Simulation summary

L10 MnPd was studied in DFT-r2SCAN, where its zero-point volume expansion equals 0.47 % of volume, its volume V at T = 300 K equals 14.88 Å³/atom, its density at 300 K equals 9.00 g cm⁻³, its B_static equals 141 GPa, its bulk modulus B at 0 K equals 138 GPa and its bulk modulus B at 300 K equals 133 GPa. In the lab, MnPd (P4/mmm) shows a volume of 14.84 Å³/atom (diffraction). Within r2SCAN+U, ε-TiO is found to have a zero-point volume expansion of 0.95 % of volume, a volume V at T = 300 K of 10.62 Å³/atom, a density at 300 K of 4.99 g cm⁻³, a B_static of 189 GPa, a bulk modulus B at 0 K of 182 GPa and a bulk modulus B at 300 K of 179 GPa. In experiments on TiO (Fm-3m), the volume is 9.11 Å³/atom (diffraction). In experiments on TiO (cubic NaCl type, Fm-3m), the density is 4.88 g/cm³. Within r2SCAN+rVV10, stannite-type Cu2HgSnTe4 is found to have a zero-point volume expansion of 0.35 % of volume, a volume V at T = 300 K of 30.01 Å³/atom, a density at 300 K of 6.62 g cm⁻³, a B_static of 52 GPa, a bulk modulus B at 0 K of 51 GPa and a bulk modulus B at 300 K of 50 GPa. Measurements on it find a density of 6.76 g/cm³ (stannite, 300 K, X-ray). Within DFT-r2SCAN, Pd4Se [P-421c] is found to have a zero-point volume expansion of 0.42 % of volume, a volume V at T = 300 K of 16.04 Å³/atom, a density at 300 K of 10.45 g cm⁻³, a B_static of 148 GPa, a bulk modulus B at 0 K of 145 GPa and a bulk modulus B at 300 K of 138 GPa. In the lab, it shows a density of 10.74 g/cm³ (pycnometry). Co7Ir [Fm-3m] was studied in DFT-r2SCAN, where its zero-point volume expansion equals 0.37 % of volume, its volume V at T = 300 K equals 11.61 Å³/atom, its density at 300 K equals 10.82 g cm⁻³, its B_static equals 211 GPa, its bulk modulus B at 0 K equals 208 GPa and its bulk modulus B at 300 K equals 205 GPa. Within DFT-r2SCAN, AlB2-type NbB2 [P6/mmm, #191] is found to have a zero-point volume expansion of 0.80 % of volume, a volume V at T = 300 K of 9.33 Å³/atom, a density at 300 K of 6.79 g cm⁻³, a B_static of 294 GPa, a bulk modulus B at 0 K of 286 GPa and a bulk modulus B at 300 K of 283 GPa. In experiments on it, the density is 6.8 g/cm³ (hexagonal, 298 K). Within DFT-r2SCAN, CaCdGe [P-62m, #189] is found to have a zero-point volume expansion of 0.52 % of volume, a volume V at T = 300 K of 23.36 Å³/atom, a density at 300 K of 5.33 g cm⁻³, a B_static of 56 GPa, a bulk modulus B at 0 K of 54 GPa and a bulk modulus B at 300 K of 52 GPa. full-Heusler Ni2HfSn [Fm-3m] was studied in DFT-r2SCAN, where its zero-point volume expansion equals 0.37 % of volume, its volume V at T = 300 K equals 15.29 Å³/atom, its density at 300 K equals 11.26 g cm⁻³, its B_static equals 169 GPa, its bulk modulus B at 0 K equals 166 GPa and its bulk modulus B at 300 K equals 160 GPa. As measured, Ni2HfSn (Fm-3m) has a volume of 15.19 Å³/atom (diffraction) and a density of 11.35 g/cm³ (AlCu2Mn type, powder, X-ray density). Within DFT-r2SCAN, alpha-Sn is found to have a zero-point volume expansion of 0.27 % of volume, a volume V at T = 300 K of 35.62 Å³/atom, a density at 300 K of 5.53 g cm⁻³, a B_static of 43 GPa, a bulk modulus B at 0 K of 42 GPa and a bulk modulus B at 300 K of 42 GPa. In the lab, it shows a volume of 34.19 Å³/atom (diffraction), a density of 5.75 g/cm³ (grey tin, 293 K) and a bulk modulus of 42.6 GPa (α (diamond cubic)). famatinite Cu3SbS4 [I-42m, #121] was studied in DFT-r2SCAN, where its zero-point volume expansion equals 0.66 % of volume, its volume V at T = 300 K equals 19.62 Å³/atom, its density at 300 K equals 4.66 g cm⁻³, its B_static equals 76 GPa, its bulk modulus B at 0 K equals 74 GPa and its bulk modulus B at 300 K equals 72 GPa. When it is measured, the volume is 19.55 Å³/atom (diffraction) and the density is 4.52 g/cm³ (famatinite, given as specific gravity). B20 CoSi [P2_13, #198] was studied in DFT-r2SCAN, where its zero-point volume expansion equals 0.62 % of volume, its volume V at T = 300 K equals 10.64 Å³/atom, its density at 300 K equals 6.79 g cm⁻³, its B_static equals 245 GPa, its bulk modulus B at 0 K equals 239 GPa and its bulk modulus B at 300 K equals 234 GPa. Experiment gives it a density of 6.58 g/cm³ and a bulk modulus of 207 GPa. TiNiSi-type MnNiSi was studied in DFT-r2SCAN, where its zero-point volume expansion equals 0.70 % of volume, its volume V at T = 300 K equals 12.13 Å³/atom, its density at 300 K equals 6.47 g cm⁻³, its B_static equals 152 GPa, its bulk modulus B at 0 K equals 147 GPa and its bulk modulus B at 300 K equals 142 GPa. Within DFT-r2SCAN, Y5Ge3 [P6_3/mcm, #193] is found to have a zero-point volume expansion of 0.31 % of volume, a volume V at T = 300 K of 25.42 Å³/atom, a density at 300 K of 5.41 g cm⁻³, a B_static of 73 GPa, a bulk modulus B at 0 K of 72 GPa and a bulk modulus B at 300 K of 70 GPa. Experimentally, Y5Ge3 (P63/mcm) has a density of 5.4 g/cm³ (hexagonal). Within DFT-r2SCAN, Mn3Co20B6 [Fm-3m, #225] is found to have a zero-point volume expansion of 0.79 % of volume, a volume V at T = 300 K of 9.94 Å³/atom, a density at 300 K of 8.11 g cm⁻³, a B_static of 206 GPa, a bulk modulus B at 0 K of 200 GPa and a bulk modulus B at 300 K of 195 GPa. Ti3TaN4 [Pm-3m] was studied in DFT-r2SCAN, where its zero-point volume expansion equals 0.69 % of volume, its volume V at T = 300 K equals 9.91 Å³/atom, its density at 300 K equals 7.97 g cm⁻³, its B_static equals 311 GPa, its bulk modulus B at 0 K equals 303 GPa and its bulk modulus B at 300 K equals 299 GPa. HfMn6Ge6 [P6/mmm, #191] was studied in DFT-r2SCAN, where its zero-point volume expansion equals 0.55 % of volume, its volume V at T = 300 K equals 14.22 Å³/atom, its density at 300 K equals 8.48 g cm⁻³, its B_static equals 142 GPa, its bulk modulus B at 0 K equals 138 GPa and its bulk modulus B at 300 K equals 132 GPa. CuGeAsSe [R3m, #160] was studied in DFT-r2SCAN, where its zero-point volume expansion equals 0.45 % of volume, its volume V at T = 300 K equals 21.95 Å³/atom, its density at 300 K equals 5.49 g cm⁻³, its B_static equals 70 GPa, its bulk modulus B at 0 K equals 69 GPa and its bulk modulus B at 300 K equals 67 GPa. Within DFT-r2SCAN, YNi4As2 [P4_2/mnm, #136] is found to have a zero-point volume expansion of 0.51 % of volume, a volume V at T = 300 K of 14.05 Å³/atom, a density at 300 K of 7.99 g cm⁻³, a B_static of 158 GPa, a bulk modulus B at 0 K of 155 GPa and a bulk modulus B at 300 K of 150 GPa. Nb3Al2C [P4_132, #213] was studied in DFT-r2SCAN, where its zero-point volume expansion equals 0.46 % of volume, its volume V at T = 300 K equals 15.00 Å³/atom, its density at 300 K equals 6.36 g cm⁻³, its B_static equals 199 GPa, its bulk modulus B at 0 K equals 195 GPa and its bulk modulus B at 300 K equals 193 GPa. CoRu7 [P-6m2, #187] was studied in DFT-r2SCAN, where its zero-point volume expansion equals 0.32 % of volume, its volume V at T = 300 K equals 13.27 Å³/atom, its density at 300 K equals 11.99 g cm⁻³, its B_static equals 310 GPa, its bulk modulus B at 0 K equals 306 GPa and its bulk modulus B at 300 K equals 301 GPa.